GGA-PBE predicts that double perovskite La2LiO6Ta (remark: doubtful: it includes the strain energy of another functional's geometry) has a formation energy of -3.09 eV/atom.

MS2 gives beta-GaSe [P63/mmc] (remark: doubtful: it includes the strain energy of another functional's geometry) a formation energy of -0.58 eV/atom. Experimentally, GaSe (phase not stated) has a formation enthalpy of -38.5 kcal/mol (298 K).

PBE+D3(BJ) gives Sb2SeTe2 [R3m, no. 160] a formation energy of -0.16 eV/atom.

MACE-MPA-0 (machine-learned potential) predicts that MgCuAl2 [Cmcm] has a formation energy of -0.17 eV/atom. Experiment gives it a formation enthalpy of -63.22 kJ/mol.

LDA gives the Ag-Cu-Ni-Sn compound AgCuNiSn [F-43m, no. 216] (remark: doubtful: it includes the strain energy of another functional's geometry) a formation energy of 0.03 eV/atom.

r²SCAN predicts that the sodium tantalum oxide NaTa2O6 [Fd-3m, no. 227] (remark: doubtful: it includes the strain energy of another functional's geometry) has a formation energy of -2.58 eV/atom.

RPBE predicts that the cadmium magnesium zinc telluride Cd4Mg3ZnTe8 [I-4m2, no. 119] has a formation energy of -0.62 eV/atom.

LAK gives InGaAsSb [R3m] (remark: doubtful: it includes the strain energy of another functional's geometry) a formation energy of -0.38 eV/atom.

PBE+D3(BJ) gives BiSbSeTe2 [P2_1/m, no. 11] a formation energy of -0.24 eV/atom.

GGA-PBEsol gives the Ti-Nb-Ta-Al compound TiNb2TaAl8 [Cm, no. 8] a formation energy of -0.34 eV/atom.

GGA-PBE gives the cadmium cobalt telluride CdCoTe2 [R3m, no. 160] (remark: not the ground state; doubtful: it includes the strain energy of another functional's geometry) a formation energy of -0.02 eV/atom.

WC predicts that the Ru-Rh-Co-Al compound Ru3RhCo2Al6 [Cmmm, no. 65] (remark: doubtful: it includes the strain energy of another functional's geometry) has a formation energy of -0.71 eV/atom.

AM05 predicts that NbSi8TaTi2V4 [Amm2, no. 38] (remark: doubtful: it includes the strain energy of another functional's geometry) has a formation energy of -0.47 eV/atom.

PET-OMat-S (machine-learned potential) predicts that the Ti-Nb-Ru compound TiNbRu2 [Fm-3m, no. 225] has a formation energy of -0.45 eV/atom.

LDA predicts that GeSiTi [C2/c, no. 15] has a formation energy of -0.58 eV/atom.

GGA-PBE gives the indium aluminum oxide InAlO3 [R3c, no. 161] a formation energy of -2.23 eV/atom.

r²SCAN gives marcasite iron ditelluride (remark: doubtful: it includes the strain energy of another functional's geometry) a formation energy of -0.06 eV/atom. When FeTe2 (Pnnm) is measured, the formation enthalpy is -17.3 kcal/mol (ε, 298 K).

optB88-vdW predicts that the yttrium scandium indium nitride Y2Sc3In3N8 [Cmm2, no. 35] (remark: doubtful: it includes the strain energy of another functional's geometry) has a formation energy of -1.22 eV/atom.

optB88-vdW gives Zr3CN2 [P21/m] (remark: doubtful: it includes the strain energy of another functional's geometry) a formation energy of -1.71 eV/atom.

PBE+D3 gives CdHgCl4 [C2/m] (remark: doubtful: it includes the strain energy of another functional's geometry) a formation energy of -0.93 eV/atom.

GGA-PBE predicts that InGaS3 [R3c] has a formation energy of -0.51 eV/atom.

r²SCAN+rVV10 predicts that antifluorite Rb2Se [Fm-3m] (remark: doubtful: it includes the strain energy of another functional's geometry) has a formation energy of -1.26 eV/atom.

GGA-PBEsol gives TaNbN [Cm] a formation energy of -1.09 eV/atom.

r²SCAN predicts that Ge5MgO6 [Pmm2, no. 25] (remark: doubtful: it includes the strain energy of another functional's geometry) has a formation energy of -1.32 eV/atom.

PBEsol+D3(BJ) predicts that Br3Cd3Cl5Hg [Cm, no. 8] (remark: doubtful: it includes the strain energy of another functional's geometry) has a formation energy of -1.03 eV/atom.

r²SCAN predicts that α-GeTe [R3m] (remark: doubtful: it includes the strain energy of another functional's geometry) has a formation energy of -0.03 eV/atom. In experiments on it, the formation enthalpy is -33.4 kJ/mol, or -0.173 eV/atom (298 K).

SevenNet-l3i5 (machine-learned potential) gives the tin silicide Sn5Si7 [Cm, no. 8] a formation energy of 0.16 eV/atom.

LDA gives Hf2S2SeTe [Pm] (remark: doubtful: it includes the strain energy of another functional's geometry) a formation energy of -1.37 eV/atom.

MACE-MPA-0 (machine-learned potential) gives AsGa2InSb2 [P3m1, no. 156] a formation energy of -0.15 eV/atom.

MACE-MPA-0+D3(BJ) (machine-learned potential) predicts that Cd3Mg3SeTe5 [Cm, no. 8] has a formation energy of -0.63 eV/atom.

PBEsol+D3(BJ) predicts that a sheet of Sn2GeSe6 [C2/m] (1 layer) (remark: doubtful: it includes the strain energy of another functional's geometry) has a formation energy of -0.14 eV/atom.

LDA predicts that ordered Cd0.5Mg0.5Te [P3m1, no. 156] has a formation energy of -0.56 eV/atom.